Simulation summary

DFT (r2SCAN) predicts that CrMn2Si [No. 225] (at the lattice parameters of WMn2Si) (remark: doubtful) has a calculated band gap Eg of 0.00 eV.

DFT (LDA) gives MgGaBi [No. 216] a polycrystalline shear modulus in the Voigt-Reuss-Hill approximation of 10.03 GPa, an E_VRH of 27.98 GPa, an elastic modulus C11 of 79.02 GPa, an elastic modulus C12 of 27.33 GPa and an elastic modulus C44 of 4.65 GPa.

hybrid DFT (HSE06) predicts that Cs2TlTaSe4 [I-42m] has a ΔHf of -1.09 eV/atom.

Measurements on ZrP (Fm-3m) find a = 5.27 Å (NaCl type) and a density of 5.43 g/cm³ (α, X-ray). DFT (r2SCAN) predicts that rock salt ZrP has a lattice constant a of 5.290 angstrom, a ρ of 5.483 g/cc, an average nearest-neighbor distance ⟨dNN⟩ of 2.645 angstrom and an average distance from P to its 6 nearest neighbors of 2.645 angstrom.

DFT (r2SCAN) gives YBi3O2S4 [No. 8] an atomic volume of 21.2 Å3/atom.

DFT (r2SCAN) predicts that CrAu5 [P2/m] (remark: not the ground state) has a net spin moment of 0.73 μ_B/atom.

PET-OMat-S (machine-learned potential) predicts that Ca2Ag [I4/mcm] has an incompressibility of 29 GPa.

DFT (r2SCAN) gives CaCuB [No. 187] a ρ of 3.951 g/cc, an average nearest-neighbor distance ⟨dNN⟩ of 2.383 angstrom, a lattice constant a of 3.610 angstrom, a cell length c of 4.262 angstrom and an average of the 3 shortest interatomic distances from the Cu site of 2.084 angstrom.

hybrid DFT (HSE06) predicts that ordered Si1.5Ge0.5C [No. 119] (-3% biaxial strain parallel to (100)) has an atomic volume of 12.7 Å3/atom.

hybrid DFT (HSE06) predicts that SrAgAsO4 [No. 63] (at the lattice parameters of CaAgAsO4) has a calculated Eg (direct) of 4.178 eV.

HSE12 gives Ra2SrSe3 [No. 71] a calculated band gap Eg of 3.26 eV.

optPBE-vdW gives Y2Co2SiGe [No. 74] a ΔHf of -0.70 eV/atom.

rev-vdW-DF2 gives Fe8SbAs2P [Imm2] (remark: doubtful: it includes the strain energy of another functional's geometry) a ΔHf of -0.06 eV/atom.

DFT (r2SCAN) gives Y2RuZn2 [I4/mmm] (on the lattice of Sc2RuZn2) a c-axis resistivity scaling figure of merit (ρ0λ) of 9.443 10⁻¹⁶ Ω m².

Measurements on WIr (Pmma) find a volume of 14.78 Å³/atom (diffraction). OFR2 gives WIr [No. 123] an atomic volume of 14.8 Å3/atom.

MACE-MPA-0 (machine-learned potential) gives Na2CoSnI6 [No. 146] an elastic modulus C44 of 7.13 GPa, a νH of 0.328, a longitudinal sound velocity vl (polycrystalline) of 2.483 km s⁻¹, a S-wave velocity of the polycrystalline material of 1.255 km s⁻¹ and a Debye temperature from elastic wave velocities of 126.1 K.

PET-OMat-S (machine-learned potential) predicts that BeZnGe2Sb3P [No. 1] has a ΔHf of -0.02 eV/atom.

SevenNet-l3i5 (machine-learned potential) predicts that KRb2CuO2 [I4/mmm] has a polycrystalline shear modulus in the Voigt-Reuss-Hill approximation of 8.36 GPa, an E_VRH of 22.95 GPa, an elastic modulus C11 of 47.75 GPa, an elastic modulus C12 of 11.83 GPa, an elastic modulus C13 of 20.65 GPa and an elastic modulus C33 of 78.48 GPa.

PET-OMat-S (machine-learned potential) gives ScSbCr2O6 [No. 146] (remark: not the ground state; without LO-TO splitting) a highest-frequency Γ mode without LO–TO splitting of 633 cm-1.

DFT (r2SCAN) predicts that RuO2 [No. 136] has a mean density of states in a window of roughly ±0.4 eV centred on EF of 0.602 states/eV per atom.

DFT (r2SCAN) gives rock-salt BaTe [Fm-3m] (remark: without LO-TO splitting) a highest-frequency Γ mode without LO–TO splitting of 94 cm-1.

hybrid DFT (HSE06) gives WTaTiC3 [P-6] an incompressibility of 306 GPa.

DFT (LDA) gives KLi2As [No. 166] a ΔHf of -0.67 eV/atom.

PET-OMAD-S (machine-learned potential) predicts that TlCdRhCl6 [P312] (+0.5% biaxial strain in the (10-10) plane) has an atomic volume of 27.6 Å3/atom.